Within r2SCAN+D4, Bi2O2Se in P-3 is found to have a formation energy from the elements of -1.05 eV/atom. In experiments on Bi2O2Se (I4/mmm), the formation enthalpy is -437.7 kJ/mol (298 K, temperature dependence of measured decomposition pressure).
Na3AuSe2 in R-3c was studied in r2SCAN, where its density equals 4.55 g/cc, its E_hull (compound itself excluded from the hull) equals -43 meV per atom and its cohesive energy equals 2.99 eV/atom.
Cs3Lu2Br9 in P-3m1 was studied in HSE06, where its computed direct band gap equals 5.19 eV.
Bi2SnO5 in C2/c was studied in r2SCAN, where its volume per atom equals 15.0 A^3/atom.
La2ZnTiO6 in R-3 was studied in HSE06, where its volume per atom equals 12.2 A^3/atom. In experiments on La2ZnTiO6 (P21/c), the volume is 12.33 Å³/atom (diffraction).
Within PBEsol, Mg3Au in I4/mmm is found to have a volume per atom of 18.6 A^3/atom. When Mg3Au (P-3c1) is measured, the volume is 19.73 Å³/atom (diffraction).
CmH2 in Fm-3m was studied in r2SCAN, where its density equals 10.80 g/cc, its cohesive energy equals 3.46 eV/atom and its DOS(E_F) equals 0.213 per eV per atom.
Within r2SCAN, Os2MnSn in Fm-3m is found to have a net magnetization of 0.00 μB/atom.
Within r2SCAN+U, MgCo2O4 in Fd-3m is found to have a density of 5.18 g/cc and an E_hull (compound itself excluded from the hull) of -17 meV per atom.
Mn3FeGaS6 in P3m1 was studied in r2SCAN, where its volume per atom equals 19.3 A^3/atom.
Within r2SCAN+rVV10, VHTe2 in P63/mmc is found to have a density of 6.66 g/cc, an E_hull (compound itself excluded from the hull) of 111 meV per atom and a cohesive energy of 3.37 eV/atom.
Within HSE06, Ba2SiSe4 in P21/m is found to have a computed band-gap energy of 3.26 eV.
Sr2PdO3 in Immm was studied in HSE06, where its volume per atom equals 15.0 A^3/atom. When it is measured, the volume is 15.05 Å³/atom (diffraction).
MgVO3 in P-1 was studied in PBE, where its formation energy from the elements equals -2.49 eV/atom.
Within r2SCAN, Fe6Ge2B in P-62m is found to have a density of 7.97 g/cc, an E_hull (compound itself excluded from the hull) of 22 meV per atom, a cohesive energy of 4.76 eV/atom and a DOS(E_F) of 0.51 per eV per atom.
Li5In in C2/m was studied in r2SCAN, where its density equals 2.24 g/cc, its E_hull (compound itself excluded from the hull) equals 0 meV per atom, its cohesive energy equals 1.93 eV/atom and its DOS(E_F) equals 0.29 per eV per atom.